DFT results

K2RuCl3Br3 in R3m / PBE / atomic volume 29.9 Å3/atom
alpha-LiAlO2 in R-3m, +1% biaxial strain in the (11-20) plane / LDA / total (electronic + ionic) dielectric constant 11.5
tetrataenite (FeNi), -1% biaxial strain in the (001) plane / PBEsol / net spin moment 1.57 μB/atom; vs experiment: unstrained FeNi (alloy, Fm-3m): saturation moment per atom 1.64 μB (magnetic induction)
Ag4CuAl5 in P-6m2, -2.25% uniaxial strain along [0001] / PET-MAD-S 1.6 (machine-learned potential) / strain energy 2.931 meV atom⁻¹ / tension-positive uniaxial stress -2.610 GPa
ordered Ge0.25Sn0.75O in Cm, at 2 GPa / rev-vdW-DF2 / reciprocal of the direction-averaged inverse hole effective mass 1.040 m_e
SnO2 in P6222 / PBE / calculated density 3.583 g/cc / mean NN distance 1.951 Å / unit cell dimension a 6.033 Å / lattice constant c 6.648 Å / shortest interatomic distance involving Sn 1.951 Å; vs experiment: SnO2 (P42/mnm): density 7 g/cm³ (288 to 298 K)
SnCd2Se3 in I4/mmm, +2.4% biaxial strain in the (100) plane / LDA / density of states within about 0.2 eV of the Fermi energy 0.207 states/eV per atom
InGaO3 in R32, -1.5% biaxial strain in the (10-10) plane / PBE / calculated Eg (direct) 1.659 eV; vs experiment: unstrained InGaO3 (β-Ga2O3 type, C2/m): band gap 3.3 eV (approximate)
θ-Al2O3 in C2/m / PBEsol / calculated bandgap 4.70 eV; vs experiment: band gap 7.4 eV (θ)
HfSiC2 in R3m, -2% biaxial strain in the (0001) plane / PBEsol / strain energy 11.69 meV atom⁻¹ / average in-plane stress (tensile positive) -7.426 GPa
Hf3Sn3N8 in P-6 / r2SCAN / CBM effective mass 0.32 m_e
rock-salt BaSe in Fm-3m, +1.5% biaxial strain in the (001) plane / PBEsol (remark: without LO-TO splitting) / highest Γ-point phonon frequency 114 cm⁻¹; vs experiment: unstrained BaSe (Fm-3m): highest zone-centre phonon 100 cm⁻¹ (infrared reflection TO mode)
As3Se2S in P-3m1, at 10 GPa / r2SCAN / calculated bandgap 0.00 eV
Zn4S3O in P3m1 / PBE+D3(BJ) / atomic volume 17.8 Å3/atom
Cr4Ag5In in P4/mmm / PBE / atomic volume 17.8 Å3/atom
W2MoO9 in Cmmm, +3% biaxial strain in the (001) plane / MACE-MPA-0 (machine-learned potential) / strain energy 33.86 meV atom⁻¹ / average in-plane stress (tensile positive) 10.93 GPa
BiPbGeTaO6 in F-43m / LAK (remark: doubtful: it includes the strain energy of another functional's geometry) / ΔHf -1.64 eV/atom
BaTiO3 in Amm2, +1% uniaxial strain along [010] / PBE / unit cell dimension a 3.964 Å / cell length b 5.866 Å / lattice constant c 5.878 Å / calculated density 5.667 g/cc / mean NN distance 2.064 Å / min. Ba–1NN distance 2.785 Å; vs experiment: BaTiO3 (Amm2): a = 3.981, b = 5.671, c = 5.69 Å (diffraction, on the paper's own axes); unstrained BaTiO3 (perovskite, P4mm): density 6 g/cm³ (approximate)
ordered InP0.5Sb0.5 in R3m, +3% shear strain between [1-100] and [11-20] / PBEsol / strain energy 1.880 meV atom⁻¹ / τ_shear 0.725 GPa
Ba2LaNbO6 in Fm-3m, on the lattice of Ba2LuNbO6 / PBE / mean NN distance 2.189 Å / average nearest-neighbor distance at the 6-coordinate La site 2.265 Å
CsNiCl3 in P63/mmc, +2.4% uniaxial strain along [0001], other dimensions held / r2SCANh / largest local magnetic moment (spin contribution) 1.641 μB; vs experiment: unstrained CsNiCl3 (P63/mmc): ordered moment 0.9 μB (for Ni, neutron diffraction)
L12 PdPt3 / r2SCAN (remark: doubtful) / Fermi-surface average of vF 2.971 10⁵ m/s
AuSi2N3 in Cmc21, -1.2% biaxial strain in the (100) plane / r2SCAN / unit cell dimension a 9.612 Å / cell length b 5.513 Å / lattice constant c 4.947 Å / calculated density 7.479 g/cc / mean NN distance 1.807 Å / min. Si–1NN distance 1.740 Å
cubic perovskite CaHfO3 / LDA / calculated Eg (direct) 3.772 eV